DFT results

When monoclinic Br4 Hg2 O5 Sb4 in No. 5 is calculated with r2SCAN, the theoretical minimum direct energy gap is 2.58 eV.
We ran HSE06 on LiAsTe2 in Cc and found that its theoretical minimum direct energy gap is 0.85 eV.
When rhombohedral Br2 C1 Lu2 in No. 166 is calculated with HSE06, the theoretical minimum direct energy gap is 1.84 eV.
We ran HSE06 on orthorhombic Cs1 F5 Sn2 in No. 44 and found that its theoretical minimum direct energy gap is 4.57 eV.
When rhombohedral lead hafnate (PbHfO3) in No. 160 is calculated with HSE06, the theoretical minimum direct energy gap is 4.13 eV. Measurements on PbHfO3 (perovskite, Pbam) find a band gap of 3.4 eV (optical measurement).
When monoclinic Hg1 S4 Sb2 in No. 12 is calculated with r2SCAN, the theoretical minimum direct energy gap is 1.45 eV.
We ran HSE06 on monoclinic F3 Hg1 Rb1 in No. 11 and found that its theoretical minimum direct energy gap is 4.12 eV.
We ran HSE06 on orthorhombic O2 Pd1 Rb2 in No. 71 and found that its theoretical minimum direct energy gap is 3.05 eV.
When trigonal La1 O6 Sb1 Sn1 in No. 149 is calculated with HSE06, the theoretical minimum direct energy gap is 5.25 eV, the density is 6.17 g cm⁻³ and the formation energy ΔE_cp relative to the most competing phases is -14 meV atom⁻¹.
When rhombohedral C2 K1 N4 Y1 in No. 166 is calculated with HSE06, the theoretical minimum direct energy gap is 4.37 eV.
When Pb2Ru(CN)6 in P-3 is calculated with HSE06, the theoretical minimum direct energy gap is 4.63 eV.
We ran HSE06 on Y2(C2O4)3 in C2/m and found that its theoretical minimum direct energy gap is 4.40 eV and its density is 2.00 g cm⁻³.
We ran r2SCAN on rhombohedral Ba1 Ce1 Cl6 in No. 148 and found that its theoretical minimum direct energy gap is 1.84 eV.
When tetragonal Be1 S2 Zn1 in No. 122 is calculated with HSE06, the theoretical minimum direct energy gap is 4.15 eV.
We ran HSE06 on KPS3 in R3c and found that its theoretical minimum direct energy gap is 2.35 eV.
We ran HSE06 on tetragonal Ca6 N2 Se1 Si1 in No. 123 and found that its theoretical minimum direct energy gap is 0.97 eV, its density is 2.87 g cm⁻³ and its formation energy ΔE_cp relative to the most competing phases is 5 meV atom⁻¹.
When monoclinic Ba2 Ge1 O6 Si1 in No. 8 is calculated with HSE06, the theoretical minimum direct energy gap is 5.45 eV.
When trigonal Ag1 Cd3 Lu1 Se5 in No. 156 is calculated with HSE06, the theoretical minimum direct energy gap is 1.56 eV.
When SbAsO4 in Pnma is calculated with HSE06, the theoretical minimum direct energy gap is 4.76 eV, the theoretical SOC-corrected band gap is 4.59 eV, the density is 4.36 g cm⁻³ and the formation energy ΔE_cp relative to the most competing phases is 19 meV atom⁻¹.
We ran r2SCAN on MoSi2-type OsAl2 and found that its theoretical minimum direct energy gap is 1.46 eV.
When rhombohedral As2 F18 Na3 Sb1 in No. 148 is calculated with r2SCAN, the theoretical minimum direct energy gap is 6.45 eV.
When monoclinic Cu1 Ga2 I1 Te3 in No. 8 is calculated with HSE06, the theoretical minimum direct energy gap is 1.37 eV.
When ZrSe3 in P21/m is calculated with HSE06+D3, the theoretical minimum direct energy gap is 1.08 eV, the density is 6.07 g cm⁻³ and the formation energy ΔE_cp relative to the most competing phases is -102 meV atom⁻¹.
We ran HSE06 on LuAgPo2 in P3m1 and found that its theoretical minimum direct energy gap is 1.06 eV, its density is 8.54 g cm⁻³ and its formation energy ΔE_cp relative to the most competing phases is 38 meV atom⁻¹.
We ran r2SCAN on triclinic Br1 Cl4 K1 in No. 2 and found that its theoretical minimum direct energy gap is 2.85 eV.
When RbNaMg2F6 in P4mm is calculated with r2SCAN, the theoretical minimum direct energy gap is 7.68 eV.
We ran r²SCAN+rVV10 on orthorhombic Ag1 Bi1 Cs2 in No. 63 and found that its theoretical minimum direct energy gap is 1.24 eV.
We ran HSE06 on rhombohedral Hg1 S2 Sr1 in No. 166 and found that its theoretical minimum direct energy gap is 3.83 eV, its density is 4.27 g cm⁻³ and its formation energy ΔE_cp relative to the most competing phases is 36 meV atom⁻¹.
When γ′-vanadium(V) oxide (spin polarisation off) is calculated with r2SCAN, the theoretical minimum direct energy gap is 2.25 eV. In the lab, V2O5 (Pmmn) shows a smallest direct gap of 2.3 eV (powder, diffuse reflectance).
When monoclinic Ca1 F2 Mo1 O3 in No. 9 is calculated with HSE06, the theoretical minimum direct energy gap is 4.26 eV.
When rhombohedral Ge1 Na1 P1 in No. 160 is calculated with HSE06, the theoretical minimum direct energy gap is 2.23 eV.
When cubic ordered NaI0.25Br0.75 in No. 221 is calculated with r2SCAN, the theoretical minimum direct energy gap is 4.77 eV.